Computed values

compound	space group	method	formation energy from the elements [eV per atom]	lab value
Mg3CdS4	R-3m	HSE06	-1.34	-
Pb2ZnTiO5	P4mm	vdW-DF-cx	-1.82	-
Co3PtN	P63/mmc	r2SCAN	0.19	-
LuBe2CN	P3m1	r2SCAN	-0.85	-
technetium dioxide	Pbcn	r2SCAN	-1.67	TcO2 (P21/c): formation enthalpy -103.4 kcal/mol (298 K)
LiFeScS3	C2/m	r²SCAN+rVV10	-1.48	-
SrNi2Zn2	I4/mmm	r2SCAN	-0.13	-
potassium tetrafluoroborate	P3_121	r2SCAN	-3.23	KBF4 (Pnma): formation enthalpy -1882 kJ/mol (298.15 K, National Bureau of Standards critical evaluation of thermochemical measurements)
nickel hexafluorosilicate	R-3	PBE	-2.57	-
Cs2HfF6	P-3m1	r2SCAN	-3.74	-
NaAlSiS4	I-4	HSEsol	-1.12	-
FeOsCl8	Cmcm	r²SCAN+U+rVV10	-0.72	-
thallium chloride	P2_13	r²SCAN+rVV10	-1.18	TlCl (cubic, Pm-3m): formation enthalpy -204 kJ/mol (298 K)
Cs2AgAlC6	Cm	r2SCAN	0.32	-
D022-Mn3Ga	I4/mmm	r2SCAN	-0.17	-
EuBi2O4Br	P4/mmm	PBE	-1.77	-